Simulation summary

In experiments on ScPd2Sn (Fm-3m), the volume is 17.19 Å³/atom (diffraction). Within r2SCAN meta-GGA, Heusler ScPd2Sn (Fm-3m) is found to have a volume of 17.5 Å^3/atom.